Calculated properties

| crystal | symmetry | system | lab value | functional | result |
|---|---|---|---|---|---|
| silver tungsten oxide (Ag$_2$WO$_4$) | Pnn2, orthorhombic | - | Ag2WO4 (phase not stated): formation enthalpy -221.2 kcal/mol (298 K) | optB86b-vdW | formation energy -1.35 eV/atom |
| wolframite-type iron(II) tungstate | - | - | volume 11.66 Å³/atom (diffraction) | BEEF-vdW | volume 11.4 Å³/atom |
| vacancy-ordered double perovskite cesium tin(IV) bromide | - | structure relaxed with r2SCAN+rVV10 | - | r2SCAN0 | calculated band gap 3.29 eV |
| ruthenium diselenide (RuSe$_2$) | Pa$\bar{3}$, cubic | - | - | RPBE | calculated least direct gap 0.65 eV |